Simulation summary

Q: What does r²SCAN give for Al7Cu2Pt5 (Cmmm) (-1.6% (001) biaxial strain)?
A: The theoretical band gap is 0.00 eV.

Task: estimate the GGA-PBEsol result for Be3S4Te2Zn3 (P3m1) (-0.75% (0001) biaxial strain).
Answer: theoretical band gap 1.35 eV

Q: What does HSE give for As2MgSn2 (R-3m)?
A: The theoretical band gap is 0.00 eV.

Task: estimate the GGA-PBEsol result for BaHOBr (P63mc).
Answer: theoretical band gap 4.47 eV

Task: estimate the TM result for FeNi2B (Pnma) (+1.5% biaxial strain in the (001) plane).
Answer: theoretical band gap 0.00 eV

Q: What does GGA-PBEsol give for TbCo4Au (F-43m)?
A: The theoretical band gap is 0.00 eV.

Task: estimate the HSE result for Mo2Al3 (I4/mmm).
Answer: theoretical band gap 0.00 eV

Task: estimate the LAK result for AlB2Ga2N5 (R3m) (P = 9 GPa).
Answer: theoretical band gap 3.70 eV

Task: estimate the HSEsol result for 1T-PdSe2 (P-3m1) (+1% uniaxial strain along [1-100]).
Answer: theoretical band gap 0.00 eV
Measurements on unstrained PdSe2 (Pbca) find a band gap of 0.4 eV (powder, resistivity).

Task: estimate the r²SCAN result for FeIn2O6Sn (R-3) (ferromagnetic (0001) planes stacked antiferromagnetically) (remark: doubtful: the cell isn't fully relaxed).
Answer: theoretical band gap 0.00 eV

Q: What does SCAN give for AlSiO3 (P-31m) (-1% uniaxial strain along [1-100])?
A: The theoretical band gap is 5.84 eV.

Q: What does HSE06+D3 give for C9H7P3 (P-1) (+1% (001) biaxial strain)?
A: The theoretical band gap is 1.93 eV.

Q: What does HSEsol give for Sn4ZnSeTe4 (R3m)?
A: The theoretical band gap is 0.00 eV.

Q: What does MS-B86bl give for IrO2 (iridium(IV) oxide) (R-3m)?
A: The theoretical band gap is 0.00 eV.
In the lab, IrO2 (rutile, P42/mnm) shows a band gap of 0 eV (metallic, no gap).

Task: estimate the HSE result for Au3Ta (P-6m2).
Answer: theoretical band gap 0.00 eV

Task: estimate the HISS result for LiY2Cu2 (P4/mbm) (at 2 GPa).
Answer: theoretical band gap 0.00 eV

Q: What does rev-vdW-DF2 give for ordered GaTe0.5Se0.5 (P3m1) (ordered P3m1 structure with 0% unlike-atom pairs)?
A: The theoretical band gap is 0.22 eV.
In the lab, GaTe0.5Se0.5 (alloy, monoclinic, C2/m) shows a band gap of 1.8 eV (nanostructure, photoluminescence).

Task: estimate the HISS result for Sr2Pd3CdBi4 (P-4m2).
Answer: theoretical band gap 0.00 eV

Q: What does HSE12+SOC give for Ge2NbSi4W2 (Fmm2)?
A: The theoretical band gap is 0.00 eV.

Task: estimate the DFT-LDA result for AlCuHfNi (P-3m1).
Answer: theoretical band gap 0.00 eV

Task: estimate the GGA-PBEsol result for Al4CoNiPt2 (Cmmm).
Answer: theoretical band gap 0.00 eV

Task: estimate the LAK result for LaPt2Ge2 (P4/nmm).
Answer: theoretical band gap 0.00 eV
Experimentally, LaPt2Ge2 (P21/c) has a band gap of 0 eV (a metal, no gap).

Q: What does r²SCAN give for rock-salt YN (Fm-3m) (+2.25% shear strain between [001] and [110])?
A: The theoretical band gap is 0.53 eV.
Experiment gives unstrained YN (Fm-3m) a band gap of 1.5 eV.

Q: What does GGA-PBEsol give for LaHf5N4 (C2/m)?
A: The theoretical band gap is 0.00 eV.